First-principles data

| formula | symmetry | case | method | volume [Å³/atom] | expt. |
|---|---|---|---|---|---|
| rhombohedral Ba₄Co₂O₃(PO₄)₂ | R3̄m | - | r2SCAN+U | 14.5 | - |
| tetragonal LaCeIr₄P₄ | P4mm | - | DFT (r2SCAN) | 16.8 | - |
| CrO3 | Ama2 | no spin | r2SCAN+U | 14.7 | CrO3 (Ama2): volume 14.71 Å³/atom (diffraction) |
| trigonal Ba₂MgCd₃Sb₄ | P3m1 | - | DFT-PBE | 33.2 | - |